crystal & symmetry & functional & result & expt. \\
\hline
cubic Ca3GeAs & Pm-3m & PET-OMat-S (machine-learned potential) & lowest optical phonon at the zone centre (negative if imaginary) -39.84 cm⁻¹ & - \\
orthorhombic Al3P2N & Imm2 & PET-MAD-S 1.6 (machine-learned potential) & elastic Debye temperature 652.8 K & - \\
rhombohedral zinc metasilicate & R-3c & r²SCAN & hole mass (harmonic mean over directions) 1.702 m_e & - \\
fluorite-type lanthanum dihydride & Fm-3m & LDA & bulk modulus 70 GPa & bulk modulus = 66.7 GPa (at room temperature, by high-pressure x-ray diffraction) \\